First-principles data

MACE-MPA-0 (machine-learned potential) gives Sn3Ir2Fe (space group Cmmm) a volume of 19.3 Å³ per atom. rSCAN predicts that HfGe2Si3N8 (space group C2) ((001) biaxial strain, ε = -2%) (remark: doubtful) has a hole mass (harmonic mean over directions) of 1.458 m_e. Measurements on Ni0.75Au0.25 (alloy, Fm-3m) find a saturation moment per atom of 0.32 μB (quenched solid solution, from saturation magnetisation extrapolated to 0 K). DFT (r2SCAN) predicts that Ni3Au (space group Pm-3m) (remark: doubtful) has a net moment of 0.51 μB per atom. Measurements on In2Au (Fm-3m) find a band gap of 0 eV (a metal, no gap). DFT-PBE gives In2Au (space group R3m) a computed band gap of 0.00 eV. DFT-PBE gives Pt2Al3 (space group P-3m1) a density of states within about 0.2 eV of the Fermi level of 0.177 states/eV per atom, a Drude plasma energy (mean over directions) of 5.403 eV, a Drude plasma energy (in the basal plane) of 5.897 eV, a Drude plasma energy (along c) of 4.247 eV, a resistivity times mean free path, ρλ (mean over directions) of 17.14 10⁻¹⁶ Ω m² and a resistivity times mean free path, ρλ (in the basal plane) of 14.39 10⁻¹⁶ Ω m². PET-MAD-S 1.6 (machine-learned potential) gives Nb2Mo2GeSi7 (space group P4mm) an energy of formation of -0.42 eV per atom. SevenNet-l3i5 (machine-learned potential) predicts that HfNbO4 (space group Pc) (remark: without LO-TO splitting) has a top optical phonon of 627 cm⁻¹. DFT (LDA) gives Al4PAs3 (space group Amm2) a longitudinal speed of sound in a polycrystal of 6.277 km/s, a transverse speed of sound in a polycrystal of 3.573 km/s and an elastic Debye temperature of 423.8 K. DFT-PBE gives Al2BeP2S (space group P-6m2) a hole mass (harmonic mean over directions) of 0.413 m_e. DFT-PBE predicts that Pd2Ni2GeSi (space group P-6m2) has a density of states within about 0.2 eV of the Fermi level of 0.556 states/eV per atom. DFT (r2SCAN) gives ZnMg2CdS3Se (space group Cm) ((001) biaxial strain, ε = +2.4%) a hole mass (harmonic mean over directions) of 0.541 m_e, an energy relative to the unstrained cell of 4.455 meV/atom and a mean in-plane stress, positive in tension of 1.294 GPa. DFT (LDA) predicts that In2NP (space group P-6m2) has a mean Fermi velocity of 2.325 10⁵ m/s. WC gives Ti2NbC2N (space group I4mm) a density of states within about 0.2 eV of the Fermi level of 0.347 states/eV per atom. As measured, CuCrO2 (R-3m) has a volume of 10.91 Å³/atom (diffraction). DFT-PBEsol gives CuCrO2 (space group C2/m) a volume of 10.5 Å³ per atom. DFT-PBE predicts that Ca3VCAs2 (space group P-6m2) has a net moment of 0.33 μB per atom. hybrid DFT (HSE06) predicts that AlFeSc2O6 (space group C2/m) (remark: doubtful) has a largest spin moment on one atom of 1.857 μB. DFT-PBEsol predicts that CuNiCo (space group I4mm) ((100) biaxial strain, ε = +1%) has a density of states within about 0.2 eV of the Fermi level of 0.894 states/eV per atom, a mean Fermi velocity of 3.164 10⁵ m/s, a spin polarisation near the Fermi level of -64.76 %, a largest spin moment on one atom of 1.642 μB, an energy relative to the unstrained cell of 2.529 meV/atom and a mean in-plane stress, positive in tension of 3.856 GPa. DFT-PBEsol predicts that PbSnTl2I6 (space group P4/m) (cell parameters taken from Cs2SnPbI6) has a computed smallest direct gap of 1.001 eV. DFT-PBE gives Cd4PTe2Br (space group Pmm2) (+1.6% uniaxial deformation along [100]) a mean electron mass of 0.07 electron masses. DFT-PBE gives MnCoNi6 (space group Pmm2) an energy of formation of -0.04 eV per atom. DFT-PBEsol gives Pd6Ge2Si (space group P-6) an energy of formation of -0.63 eV per atom. MACE-MPA-0 (machine-learned potential) predicts that B4P2AsSb (space group Pmm2) (-1% uniaxial deformation along [001]) (remark: without LO-TO splitting) has a top optical phonon of 559 cm⁻¹. DFT-PBE predicts that Li8S3O (space group Pm-3m) (ε_biax = +2.25% in the (001) plane, all other strains zero) has a hole mass (harmonic mean over directions) of 0.800 m_e, an energy relative to the unstrained cell of 4.858 meV/atom and a mean in-plane stress, positive in tension of 2.444 GPa. Tersoff (force field) gives SiGe (space group P3m1) a volume of 21.3 Å³ per atom. PBE+D3(BJ) predicts that AgAsNF (space group R3m) (cell parameters taken from NaAsNF) has a static permittivity of 26.9. DFT-PBEsol gives LaBi5Al2O12 (space group Cm) an energy of formation of -2.00 eV per atom. vdW-DF gives HgMg2S2Se (space group P3m1) (remark: without LO-TO splitting) a top optical phonon of 323 cm⁻¹. Measurements on Pd2MnSb (Fm-3m) find a saturation moment per atom of 1.1 μB (L2_1 Heusler). DFT-PBEsol gives Heusler Pd2MnSb a net moment of 1.06 μB per atom. DFT-PBEsol gives zinc-blende InP (space group F-43m) (+2.4% uniaxial deformation along [001], cell otherwise fixed) an energy relative to the unstrained cell of 4.247 meV/atom and a uniaxial stress, positive in tension of 2.211 GPa. DFT-PBE gives ZrHfO4 (space group P-4m2) ((001) biaxial strain, ε = +2.4%) an energy relative to the unstrained cell of 20.99 meV/atom and a mean in-plane stress, positive in tension of 12.06 GPa. DFT-PBE gives Ge3Si5 (space group Cmm2) (P = 6 GPa) (remark: without LO-TO splitting) a top optical phonon of 511 cm⁻¹. DFT-PBEsol gives AgNaB2Te4 (space group I422) a volume of 22.3 Å³ per atom.